DFT results

Ge3Si3N8 [C2, No. 5], +3% biaxial strain parallel to (001), zero out-of-plane strain | MACE-MPA-0 (machine-learned potential) | strain energy per atom: 28.67 meV per atom | average of the two in-plane principal stresses (tension taken as positive): 13.22 GPa
CdSc2SnO6 [P-3m1, No. 164] | r2SCAN+rVV10 (remark: doubtful: it includes the strain energy of another functional's geometry) | E_form: -2.62 eV atom⁻¹
WGeSi [Cm], -3% uniaxial strain along [010] | SevenNet-l3i5 (machine-learned potential) | V/N: 14.4 A^3/atom
MgCdZn2S4 [P3m1, No. 156], +2% biaxial strain parallel to (0001), zero out-of-plane strain | HSE | calculated min. direct gap: 2.574 eV
SnSSe [C2/m, No. 12], uniaxial strain ε = +1% along [010] | PBE0@PBE | calculated energy band gap: 1.96 eV; vs observed: SnSSe (alloy, P-3m1): band gap 1.59 eV (nanostructure, diffuse reflectance)
SnSiGe2 [P3m1, No. 156] | MACE-MPA-0 (machine-learned potential) | V/N: 25.3 A^3/atom
CaCu2O2 [I4_1/amd, No. 141], uniaxial strain ε = +0.8% along [110] | r²SCAN | average transverse strain: -0.221 %
platinum disulfide [P-3m1, No. 164], +1% (0001) biaxial strain | PET-MAD-S 1.6+D3(BJ) (machine-learned potential) (remark: doubtful: it relaxed to a cell whose proportions differ from the given one's by over 8%) | frequency of the lowest Γ-point optical mode (negative values denote imaginary frequencies): 302.7 cm-1
LaY2LuO6 [Pm, No. 6] | GGA-PBE | average electron effective mass: 1.15 m₀
Ba2SrZr3O9 [Cmmm, No. 65] | MACE-MPA-0 (machine-learned potential) | frequency of the lowest Γ-point optical mode (negative values denote imaginary frequencies): -65.91 cm-1
MgPbHfTiO6 [Amm2, No. 38], 6 GPa | GGA-PBEsol | directional harmonic mean hole mass ⟨1/mh*⟩⁻¹: 0.644 m₀
Zr6Al2CO [C2/m, No. 12], +2.4% (001) biaxial strain | GGA-PBEsol | unit-cell parameter a: 11.67 angstrom | lattice constant b: 3.451 angstrom | unit-cell parameter c: 8.843 angstrom | mass density: 5.869 g/cm3 | mean NN distance: 2.410 angstrom | minimum first-shell distance around C: 2.263 angstrom
Re3MoO12 [P4/mmm, No. 123] | r²SCAN (remark: doubtful) | mean density of states in a window of roughly ±0.4 eV centred on EF: 0.203 states/eV per atom
Pd2Te2SeS [P3m1, No. 156] | PBE+D3(BJ) | E_form: -0.33 eV atom⁻¹
Mo2SSe3, 2D sheet | GGA-PBEsol (remark: doubtful) | ionisation energy: 5.65 eV
GaIn3O6 [Pm, No. 6] | GGA-PBEsol | average electron effective mass: 0.15 m₀
Rb6MnFeO5 [Cm, No. 8] | PBE+U | V/N: 24.1 A^3/atom
WHf2VO8 [Pm, No. 6], same cell size and shape as WTi2VO8 | HSE | largest atomic spin magnetic moment: 1.395 μ_B
tin monosulfide [Pnma, No. 62], -1.6% (010) biaxial strain | SevenNet-0 (machine-learned potential) | V/N: 25.1 A^3/atom; vs observed: unstrained SnS (Pnma): volume 24.54 Å³/atom (diffraction)
Cd2SSe [P3m1, No. 156], 1.5 GPa | GGA-PBEsol | unit-cell parameter a: 4.180 angstrom | unit-cell parameter c: 6.829 angstrom | mass density: 5.397 g/cm3 | mean NN distance: 2.534 angstrom | minimum first-shell distance around Se: 2.593 angstrom | longest Se–X distance (X = first-shell neighbor): 2.620 angstrom
barium indium niobate [P4/mmm, No. 123] | GGA-PBEsol | V/N: 14.2 A^3/atom
Hf2GeSiO8 [C2/m] | PET-MAD-S 1.6 (machine-learned potential) | bulk modulus: 248 GPa
HgCdSeTe [R3m, No. 160] | Stillinger-Weber (force field) | elastic modulus C44: 18.58 GPa | isotropic Poisson ratio (VRH): 0.310 | longitudinal sound velocity vl (polycrystalline): 3.244 km/s | S-wave velocity of the polycrystalline material: 1.701 km/s | ΘD (elastic): 180.9 K
La2CdVO6 [P2_1/c, No. 14] | r²SCAN | magnetic moment: 0.10 Bohr magnetons per atom